Calculated properties

Formula; Symmetry; System; experimental value; Method; Average volume per atom [Å^3/atom]
Li2CaGeO4; I-42m; -1.5% biaxial strain in the (001) plane; unstrained Li2CaGeO4 (I-42m): volume 10.89 Å³/atom (diffraction); GGA-PBEsol; 10.7
orthorhombic ZrPtCo5Ge6; Cmm2, #35; -; -; GGA-PBE; 14.1
tetragonal RbAu3BrICl2; P4/mmm, #123; -; -; GGA-PBEsol; 26.9
trigonal AuInSn2; P-3m1, #164; -; -; GGA-PBE; 27.5